Calculated properties

Calculations on ordered Cd$_{0.25}$Hg$_{0.25}$Zn$_{0.5}$Te (R3m) with HSE06 yield a calculated largest eigenvalue gap in the neighborhood of the Fermi level of 1.058 eV and a calculated E$_{LUMO}$ − E$_{HOMO}$ of 1.058 eV.
With HSE12, we obtain for a neutral As-on-Sb antisite in In3GaAs3Sb (Pmm2) (32-atom cell) a calculated largest eigenvalue gap in the neighborhood of the Fermi level of 0.477 eV and a calculated E$_{LUMO}$ − E$_{HOMO}$ of 0.477 eV.
Calculations on O replacing N in rock-salt yttrium mononitride (1 in 16) with mBJ yield a calculated largest eigenvalue gap in the neighborhood of the Fermi level of 1.140 eV and a calculated E$_{LUMO}$ − E$_{HOMO}$ of 0.000 eV. Experiment gives undoped YN (Fm-3m) a band gap of 1.5 eV.
With r2SCAN, we obtain for a neutral S vacancy defect (site 3 of 4) in Zn$_{4}$Hg$_{3}$S$_{7}$ (I$\bar{4}$m2) (28-atom cell) a calculated largest eigenvalue gap in the neighborhood of the Fermi level of 1.272 eV and a calculated E$_{LUMO}$ − E$_{HOMO}$ of 1.272 eV.
Calculations on a neutral Br interstitial in Al2Te2ClBr (Cm) (36-atom cell) with r2SCAN+D3(BJ) yield a calculated largest eigenvalue gap in the neighborhood of the Fermi level of 2.209 eV and a calculated E$_{LUMO}$ − E$_{HOMO}$ of 0.000 eV.
With revM11, we obtain for LaBS3 (C2/m) a calculated largest eigenvalue gap in the neighborhood of the Fermi level of 8.250 eV and a calculated E$_{LUMO}$ − E$_{HOMO}$ of 8.250 eV. In experiments on LaBS3 (Pna21), the band gap is 2.9 eV (powder, diffuse reflectance).
With HSE06, we obtain for a neutral Y interstitial in YAgSeTe (Cmm2) (32-atom cell) a calculated largest eigenvalue gap in the neighborhood of the Fermi level of 1.415 eV and a calculated E$_{LUMO}$ − E$_{HOMO}$ of 0.000 eV.
With HSE06, we obtain for Sb replacing In in indium monosulfide (Pnnm) (1 in 16) a calculated largest eigenvalue gap in the neighborhood of the Fermi level of 0.784 eV and a calculated E$_{LUMO}$ − E$_{HOMO}$ of 0.784 eV. As measured, undoped InS (orthorhombic, Pnnm) has a band gap of 2.11 eV (single crystal, 10 K, optical absorption).
Calculations on Y replacing Lu in LuLiC$_{2}$O$_{6}$ (R$\bar{3}$) (1 in 4) with r2SCAN+rVV10 yield a calculated largest eigenvalue gap in the neighborhood of the Fermi level of 5.165 eV and a calculated E$_{LUMO}$ − E$_{HOMO}$ of 5.165 eV.
With HSE06, we obtain for Sb replacing Zn in ZnCdGeO$_{4}$ (Imma) (1 in 4) a calculated largest eigenvalue gap in the neighborhood of the Fermi level of 1.608 eV and a calculated E$_{LUMO}$ − E$_{HOMO}$ of 0.000 eV.
Calculations on a neutral Sr vacancy defect in strontium metatantalate (P4/mmm) (36-atom cell) with PBEsol yield a calculated largest eigenvalue gap in the neighborhood of the Fermi level of 2.435 eV and a calculated E$_{LUMO}$ − E$_{HOMO}$ of 0.000 eV. Measurements on undoped SrTa2O6 (phase not stated) find a band gap of 4.4 eV (powder).
Calculations on neutral antisite In on the Al sublattice (site 2 of 2) in AlGaInP$_{3}$ (Pm) (24-atom cell) with DD-RSH-CAM yield a calculated largest eigenvalue gap in the neighborhood of the Fermi level of 2.196 eV and a calculated E$_{LUMO}$ − E$_{HOMO}$ of 2.196 eV.
With HSE06, we obtain for GaCd$_{2}$LiSe$_{4}$ (I$\bar{4}$) a calculated largest eigenvalue gap in the neighborhood of the Fermi level of 2.224 eV and a calculated E$_{LUMO}$ − E$_{HOMO}$ of 2.224 eV.
With HSE06, we obtain for As replacing Sn (site 2 of 2) in ordered Sn$_{0.25}$Si$_{0.75}$ (P$\bar{4}$m2) (1 in 6) a calculated largest eigenvalue gap in the neighborhood of the Fermi level of 0.668 eV and a calculated E$_{LUMO}$ − E$_{HOMO}$ of 0.000 eV.
With TASK, we obtain for neutral antisite As on the P sublattice (site 3 of 3) in Al$_{7}$P$_{3}$As$_{4}$ (P1) (28-atom cell) a calculated largest eigenvalue gap in the neighborhood of the Fermi level of 2.314 eV and a calculated E$_{LUMO}$ − E$_{HOMO}$ of 2.314 eV.
With HSE06, we obtain for Pb replacing Y in Cu$_{2}$ScYO$_{2}$Se$_{2}$ (P4mm) (1 in 4) a calculated largest eigenvalue gap in the neighborhood of the Fermi level of 2.058 eV and a calculated E$_{LUMO}$ − E$_{HOMO}$ of 0.000 eV.
With r2SCAN, we obtain for Cl substituting for F (site 4 of 4) in Sr4Zn3F14 (P-62m) (1 in 28) a calculated largest eigenvalue gap in the neighborhood of the Fermi level of 5.513 eV and a calculated E$_{LUMO}$ − E$_{HOMO}$ of 5.513 eV.
With r2SCAN+D3(BJ), we obtain for a neutral In vacancy (site 2 of 4) in In2SeS (P63mc) (48-atom cell) (remark: doubtful) a calculated largest eigenvalue gap in the neighborhood of the Fermi level of 0.215 eV.
With HISS, we obtain for natisite-type TiNa$_{2}$GeO$_{5}$ a calculated largest eigenvalue gap in the neighborhood of the Fermi level of 6.260 eV and a calculated E$_{LUMO}$ − E$_{HOMO}$ of 6.260 eV.
Calculations on rhombohedral bismuth(III) telluride (R$\bar{3}$m) with HSE06+D3(BJ) yield a calculated largest eigenvalue gap in the neighborhood of the Fermi level of 0.714 eV and a calculated E$_{LUMO}$ − E$_{HOMO}$ of 0.714 eV. Experimentally, it has a band gap of 0.13 eV (rhombohedral tetradymite, earlier experiments).
With PBEsol, we obtain for neutral antisite In on the Sc sublattice (site 2 of 3) in InSc$_{6}$YN$_{8}$ (P4/mmm) (32-atom cell) (remark: doubtful) a calculated largest eigenvalue gap in the neighborhood of the Fermi level of 0.209 eV.
Calculations on neutral interstitial Te in Zn$_{5}$HgSe$_{3}$Te$_{3}$ (P3m1) (36-atom cell) with BLYP yield a calculated largest eigenvalue gap in the neighborhood of the Fermi level of 0.582 eV and a calculated E$_{LUMO}$ − E$_{HOMO}$ of 0.582 eV.
Calculations on Al replacing Zn in ordered Cd$_{0.75}$Zn$_{0.25}$S$_{0.75}$Se$_{0.25}$ (Amm2) (1 in 4) with HSE06 yield a calculated largest eigenvalue gap in the neighborhood of the Fermi level of 1.601 eV and a calculated E$_{LUMO}$ − E$_{HOMO}$ of 0.000 eV.
With HSE06, we obtain for a neutral Al vacancy defect (next to 3 As and 1 Sb) in Al$_{6}$PAs$_{4}$Sb (Pm) (24-atom cell) (remark: doubtful) a calculated largest eigenvalue gap in the neighborhood of the Fermi level of 0.754 eV, a M$_{tot}$ per cell of 1 μB and a largest on-site spin moment of 0.237 μB.